Calculated properties

Within r2SCAN, the (01-12) face of Nd4Ti3O12 in R-3 is found to have a surface energy per unit area of 1.3 J/m².
Within r2SCAN+rVV10, defect chalcopyrite zinc aluminum selenide is found to have a V/N of 24 A^3/atom. Experimentally, it has a volume of 23.58 Å³/atom (diffraction).
Within r2SCAN+rVV10, IrTlGe in P4/nmm is found to have a magnetic moment per atom of 0.0 μB/atom.
Within PBEsol, the WC–HfO2–SiO2 trilayer (HfO2 thickness 2.6 nm, SiO2 thickness 0.4 nm, cap-plane Y count 1, O-plane N count 2) is found to have an interfacial separation energy of 6.86 J/m².